{"compound": "SrCuZn2Ga", "space_group": "Imm2", "method": "GGA-PBEsol", "E_f [eV per atom]": -0.23}
{"compound": "Ti-Ta-Co compound Ti2TaCo3", "space_group": "Imma", "method": "PET-OMat-S (machine-learned potential)", "E_f [eV per atom]": -0.32}
{"compound": "thallium indium gallium carbide (Tl3In3Ga2C6)", "space_group": "Pm", "method": "GGA-PBEsol", "E_f [eV per atom]": 1.15}
{"compound": "Y-Co-Sn compound YCo4Sn6", "space_group": "I-42m", "method": "MS-PBEl", "remark": "doubtful: it includes the strain energy of another functional's geometry", "E_f [eV per atom]": -0.28}
{"compound": "ordered InSb0.75P0.25", "space_group": "P-43m", "method": "WC", "remark": "doubtful: it includes the strain energy of another functional's geometry", "E_f [eV per atom]": -0.08}
{"compound": "Rh-Au-Sn compound RhAuSn2", "space_group": "P-3m1", "method": "r2SCAN+rVV10", "remark": "doubtful: it includes the strain energy of another functional's geometry", "E_f [eV per atom]": -0.37}
{"compound": "HfSe3Te3Zr2", "space_group": "Cm", "method": "r2SCAN-L", "remark": "doubtful: it includes the strain energy of another functional's geometry", "E_f [eV per atom]": -1.23}
{"compound": "Ti-Ni compound Ti2Ni3", "space_group": "Cmcm", "method": "r2SCAN+rVV10", "remark": "doubtful: it includes the strain energy of another functional's geometry", "E_f [eV per atom]": -0.42}
{"compound": "PdCu4", "space_group": "I4/m", "method": "GGA-PBEsol", "E_f [eV per atom]": -0.07}
{"compound": "NbSnS2Se2", "space_group": "C2/m", "system": "sheet, 1 layer", "method": "SCAN+rVV10", "E_f [eV per atom]": -0.62}
{"compound": "Zr-Zn-In compound Zr6Zn5In", "space_group": "Immm", "method": "r²SCAN", "E_f [eV per atom]": -0.31}
{"compound": "Fe-Mo-Co compound FeMoCo16", "space_group": "C2/m", "method": "GGA-PBEsol", "E_f [eV per atom]": 0.04}
{"compound": "rhombohedral LaAlO3", "space_group": "R-3c", "method": "r²SCAN", "E_f [eV per atom]": -3.69, "experimental value": "formation enthalpy = -3588 kJ/mol for La2Al2O6 (298 K)"}
{"compound": "magnesium copper phosphide (MgCuP)", "space_group": "F-43m", "method": "r2SCAN+D4", "remark": "doubtful: it includes the strain energy of another functional's geometry", "E_f [eV per atom]": -0.46}
{"compound": "In6LaMg2PrPt2", "space_group": "Pmm2", "method": "r²SCAN", "remark": "doubtful: it includes the strain energy of another functional's geometry", "E_f [eV per atom]": -0.74}
{"compound": "Ba4Ca4Zn3Cd", "space_group": "Cm", "method": "GGA-PBEsol", "E_f [eV per atom]": -0.14}
{"compound": "Sc-Au-Cu-Zn compound Sc3Au2CuZn3", "space_group": "P-62m", "method": "PET-OMat-S (machine-learned potential)", "remark": "doubtful: it relaxed to a cell whose proportions differ from the given one's by over 8%", "E_f [eV per atom]": -0.56}
{"compound": "Mg-Pd-In compound Mg3PdIn", "space_group": "C2/m", "method": "SevenNet-l3i5 (machine-learned potential)", "E_f [eV per atom]": -0.33}
{"compound": "chromium gallium carbide (Cr2GaC)", "space_group": "R-3m", "method": "WC", "remark": "doubtful: it includes the strain energy of another functional's geometry", "E_f [eV per atom]": -0.14}
{"compound": "ordered Mg0.5Cd0.5Pt2Ga", "space_group": "Cmmm", "method": "PET-MAD-S 1.6 (machine-learned potential)", "E_f [eV per atom]": -0.62}
{"compound": "Y-Zn-Ga compound Y4Zn3Ga", "space_group": "R-3m", "method": "GGA-PBEsol", "E_f [eV per atom]": -0.44}
{"compound": "niobium platinum silicide (NbPtSi)", "space_group": "Pnma", "method": "GGA-PBEsol", "E_f [eV per atom]": -0.87}
{"compound": "ordered Mg0.25Cd0.5Hg0.25Se0.25Te0.75", "space_group": "P1", "method": "r²SCAN", "E_f [eV per atom]": -0.62}
{"compound": "NbGe2", "space_group": "P6422", "method": "GGA-PBEsol", "E_f [eV per atom]": -0.45, "experimental value": "formation enthalpy = -0.301 eV/atom (hexagonal, 298 K, derived from disproportionation temperature and thermodynamic data)"}
{"compound": "Rh5CuAl6", "space_group": "Immm", "method": "GGA-PBEsol", "E_f [eV per atom]": -0.93}
{"compound": "Cs2ThCl6", "space_group": "Fm-3m", "method": "HSE", "E_f [eV per atom]": -2.33, "experimental value": "Cs2ThCl6 (P-3m1): formation enthalpy = -2.451 eV/atom (298 K, solution calorimetry in hydrochloric acid)"}
{"compound": "SeTeZr", "space_group": "Cm", "method": "MACE-MPA-0 (machine-learned potential)", "E_f [eV per atom]": -1.01}
{"compound": "AgGaTe2", "space_group": "P21/c", "method": "r2SCAN-L", "remark": "doubtful: it includes the strain energy of another functional's geometry", "E_f [eV per atom]": -0.27, "experimental value": "AgGaTe2 (I-42d): formation enthalpy = -140.2 kJ/mol, or -0.3633 eV/atom"}
{"compound": "NbRhPt3", "space_group": "Cmcm", "method": "HSE", "remark": "doubtful: it includes the strain energy of another functional's geometry", "E_f [eV per atom]": -0.67}
{"compound": "YPdSn", "space_group": "P-62m", "method": "PET-OMAD-S (machine-learned potential)", "E_f [eV per atom]": -1.00}
{"compound": "CaAu2In", "space_group": "P63/mmc", "method": "r2SCAN+SOC", "remark": "doubtful: it includes the strain energy of another functional's geometry", "E_f [eV per atom]": -0.68}
{"compound": "Hf-Zr-Ru compound Hf5ZrRu6", "space_group": "Cmmm", "method": "PET-OMat-S (machine-learned potential)", "E_f [eV per atom]": -0.77}